| compound | space group | system | expt. | method | remark | result |
|---|---|---|---|---|---|---|
| hexagonal TiNbCSn | P-6m2 | - | - | r2SCAN | - | lattice constant a 3.178 Å; lattice constant c 13.98 Å |
| arsenopyrite-type FeAsTe | - | - | - | HSEsol | - | calculated band gap 1.6 eV |
| hexagonal MoIr6Rh | P-6m2 | neutral Rh antisite on the Ir site (site 2 of 2), 24-atom cell, from the pure elements | - | PET-OMAD-S (machine-learned potential) | - | defect formation energy 0.0 eV |
| tetragonal CaY4Rh5 | P4/mmm | - | - | HSE12s | - | calculated band gap 0.0 eV |
| V3SnO8 | P2 | neutral O vacancy (site 3 of 4), 24-atom cell, from the pure elements | - | BLYP | doubtful: it includes the strain energy of another functional's geometry | defect formation energy 4.3 eV |
| cubic SiGeC4N8 | P-43m | - | - | G0W0+BSE | - | binding energy of the lowest direct exciton 2.191 eV; refractive index at 589 nm with excitons 1.695 |
| trigonal Hf3ZrBi2As2(11-20) | P3m1 | 9.8 Å film | - | WC | - | density of states within about 0.2 eV of the Fermi level 0.468 states/eV per atom |
| orthorhombic ordered Ge0.75Si0.25(0 1 0) | Pmc2_1 | 6.9 Å film, hydrogen-capped | - | HSE12 | - | electron affinity 3.0 eV |
| orthorhombic Ti6AuGa5(0 0 1) | Immm | 5.9 Å film | - | PBEsol | - | surface energy 1.8 J/m² |
| rhombohedral InSbSeTe2 | R-3m | - | - | HSE06+D3 | - | volume 30 Å³ per atom |
| monoclinic ordered In0.6Ga0.4Te | C2/m | - | - | PBEsol | - | volume 27 Å³ per atom |
| monoclinic HfSe3 | P2_1/m | substitutional Ce on the Hf site, 1 in 8 | - | MACE-MPA-0+D3(BJ) (machine-learned potential) | - | substitution energy -0.5 eV |
| rhombohedral AgCu8Se6 | R-3 | - | - | LDA | - | density of states within about 0.4 eV of the Fermi level 0.534 states/eV per atom |
| rhombohedral MgFeCr3AlO8 | R3m | - | - | r2SCAN | not the ground state | lattice constant a 5.895 Å; lattice constant c 14.25 Å |
| tetragonal CuNi2AlTe4 | I-4 | - | - | LDA | - | density of states within about 0.4 eV of the Fermi level 0.760 states/eV per atom |
| monoclinic TaIrO4(1 0 0) | C2/m | 11.9 Å film | - | r2SCAN+D3(BJ)-ATM | - | calculated band gap 1.2 eV |
| SrHfO3 | Ima2 | - | - | r2SCAN | - | volume 15 Å³ per atom |
| trigonal Ta4W5 | P-3m1 | - | - | SOGGA | - | density of states within about 0.2 eV of the Fermi level 0.663 states/eV per atom |
| HfTiMoSi6 | P2 | Sc substituting for Ti, 1 in 4 | - | PBEsol | - | substitution energy 0.6 eV |
| orthorhombic CoAsO4(1 1 0) | Imma | 6.0 Å film | - | HSE06 | - | calculated band gap 3.6 eV |
| tetragonal ScZr5Ru4 | P4/mmm | substitutional Hf on the Zr site (site 3 of 3), 1 in 20 | - | r2SCAN+SOC | - | density of states within about 0.4 eV of the Fermi level 0.707 states/eV per atom |
| monoclinic InGa3Al2As6 | C2 | - | - | HSE06 | - | calculated widest gap near the Fermi level 1.635 eV; calculated gap between filled and empty levels 1.635 eV |
| monoclinic MgHg2S3 | Cm | - | - | r2SCAN | - | volume 25 Å³ per atom |
| cubic ZrAuZn2(1 1 0) | F-43m | 11.4 Å film | - | PET-OMat-S (machine-learned potential) | - | surface energy 1.1 J/m² |
| orthorhombic PbO(0 1 0) | P2_12_12_1 | 8.2 Å film | bulk PbO (P4/nmm): smallest direct gap = 2.84 eV (300 K, optical absorption) | PBEsol | - | calculated smallest direct gap 2.356 eV |
| triclinic In6N2PAs3 | P1 | substitutional Ge on the As site (site 2 of 3), 1 in 6 | - | r2SCAN | - | calculated gap between filled and empty levels 0.000 eV |
| alpha-Mg2C3(0 0 1) | - | 9.3 Å film | - | PET-MAD-S 1.6 (machine-learned potential) | - | surface energy 1.1 J/m² |
| tetragonal Pd23SiIn8 | I-4m2 | - | - | r2SCAN+SOC | - | density of states within about 0.4 eV of the Fermi level 0.400 states/eV per atom |
| tetragonal Hf5In | P4/mmm | - | - | PBEsol | - | calculated band gap 0.0 eV |
| wolframite-type MgMoO4(0 1 0) | - | 5.7 Å film | - | PBEsol | - | electron affinity 3.8 eV |
| hexagonal YGaO3 | P6_3cm | substitutional S on the O site (site 3 of 4), 1 in 18 | - | r2SCAN | - | substitution energy 3.5 eV |
| orthorhombic Ga2O3(1 0 0) | Pbcn | 7.4 Å film | - | r2SCAN+D3(BJ) | - | ionization potential 6.8 eV |